| Formula | Space group | lab value | Functional | low-frequency dielectric constant |
|---|---|---|---|---|
| ZrV2O6Br2 | P-3m1 | - | r2SCAN | 14.7 |
| Tl2VO2F3 | Cm | - | r2SCAN | 15.9 |
| Cs2NiP2 | Cmcm | - | r²SCAN+rVV10 | 11.8 |
| NbO2(ClO2) | C2 | - | r²SCAN+rVV10 | 67.9 |
| MgNbC2O5 | P-1 | - | r²SCAN+rVV10 | 12.8 |
| CsCuSe4 | P212121 | - | r²SCAN+rVV10 | 9.1 |
| Pd2TiTe2 | P-4m2 | - | PBEsol | 24.3 |
| PbMgSe2 | R-3m | - | r2SCAN | 48.6 |
| Ca3SbN | Pm-3m | - | r2SCAN | 23.1 |
| cadmium carbodiimide | R-3m | - | r2SCAN | 11.1 |
| beta-GaS | P63/mmc | static permittivity = 8.63 (average over crystal directions) | r2SCAN | 7.7 |
| La2(CN2)NCl | Cmmm | - | r2SCAN | 16.3 |
| Cs5AgCl4 | P4/mmm | - | r2SCAN | 8.0 |
| Tl2CaF4 | I4/mmm | - | r2SCAN | 9.1 |
| CsAuO2 | Cmcm | - | HSE06 | 6.7 |
| LiBiSe2 | R-3m | - | r2SCAN | 140.7 |
| AgScS2 | C2 | - | r2SCAN | 19.1 |
| Hf3HF11 | P1 | - | r2SCAN | 11.6 |
| HgIn2O4 | Fd-3m | - | r2SCAN | 16.1 |
| K2Ti(BO3)2 | R-3m | - | HSE06 | 12.4 |
| RhSbTe | P213 | - | r2SCAN | 29.6 |
| CaF2 | Fm-3m | static permittivity = 6.47 | r2SCAN | 7.2 |
| Al2BP2O8(PO4) | I-4 | - | r2SCAN | 4.2 |
| LiIn5Te8 | P-42m | - | r²SCAN+rVV10 | 11.6 |
| cubic perovskite CsCaCl3 | Pm-3m | - | r2SCAN | 8.9 |
| magnesium boronitride | P4/mmm | - | r²SCAN+rVV10 | 12.9 |
| Sr4CaO(O2)4 | I4/mmm | - | HSE06 | 23.2 |
| BiF3 | R-3 | - | r²SCAN+rVV10 | 13.7 |
| KCuTe | P63/mmc | - | r²SCAN+rVV10 | 8.6 |
| WO2(SO4) | Pc | - | r²SCAN+D4 | 19.6 |
| K3OI | Pm-3m | - | r²SCAN+rVV10 | 7.8 |
| zinc-blende lithium chloride | - | LiCl (Fm-3m): static permittivity = 11.95 (tabulated) | r²SCAN+rVV10 | 4.3 |